NiMnSe2 [Pmma] by r²SCAN+rVV10 -> maximum local magnetic moment 4.19 μB, saturation magnetization 0.00 T, energy by which FM order is favored over the best competing order -97 meV per magnetic atom
KTiTe2 [R3m] by r²SCAN+rVV10 (remark: the magnetic order is undecided) -> maximum local magnetic moment 0.89 μB, saturation magnetization 0.00 T, energy by which FM order is favored over the best competing order 0.0 meV per magnetic atom
GdCo3Si2 [P6/mmm] by DFT-r2SCAN -> maximum local magnetic moment 7.07 μB, saturation magnetization 1.00 T, absolute value of the spin polarization at E_F 7 %, energy by which FM order is favored over the best competing order 7.5 meV per magnetic atom
CePtGe [Pnma, #62] by DFT-r2SCAN -> maximum local magnetic moment 0.80 μB, saturation magnetization 0.00 T, absolute value of the spin polarization at E_F 0.0 %, energy by which FM order is favored over the best competing order -8 meV per magnetic atom
Fe(OH)3 [R3c, #161] by DFT-r2SCAN -> maximum local magnetic moment 3.89 μB, saturation magnetization 0.00 T, energy by which FM order is favored over the best competing order -226 meV per magnetic atom
PbMn2O3(CO3) [P-1, #2] by r²SCAN+rVV10 -> maximum local magnetic moment 3.92 μB, saturation magnetization 0.21 T, energy by which FM order is favored over the best competing order -56 meV per magnetic atom
Ba4PrMn3O12 [R-3m] by DFT-r2SCAN (remark: 4f moments left out; the magnetic order is undecided) -> maximum local magnetic moment 2.43 μB, saturation magnetization 0.00 T, absolute value of the spin polarization at E_F 0.0 %, energy by which FM order is favored over the best competing order -1 meV per magnetic atom
Bi2CuTiO6 [P21/c, #14] by r²SCAN+U -> maximum local magnetic moment 0.56 μB, saturation magnetization 0.00 T, energy by which FM order is favored over the best competing order -119 meV per magnetic atom
K2MgMnF6 [P4/mmm] by r²SCAN+U -> maximum local magnetic moment 4.18 μB, saturation magnetization 0.00 T, energy by which FM order is favored over the best competing order -28 meV per magnetic atom
beta-Mn2V2O7 [C2/m, #12] by DFT-r2SCAN -> maximum local magnetic moment 3.98 μB, saturation magnetization 0.00 T, energy by which FM order is favored over the best competing order -3 meV per magnetic atom [experiment: Mn2V2O7 (alpha, triclinic, P-1): ordered moment = 5.19 μB (single crystal, for Mn, 4 K, single-crystal neutron diffraction refinement)]
Ba2TiVS6 [P-3m1] by DFT-r2SCAN -> maximum local magnetic moment 0.65 μB, saturation magnetization 0.00 T
CaNi2O4 [Imma, #74] by r²SCAN+U -> maximum local magnetic moment 1.69 μB, saturation magnetization 0.00 T, energy by which FM order is favored over the best competing order -1 meV per magnetic atom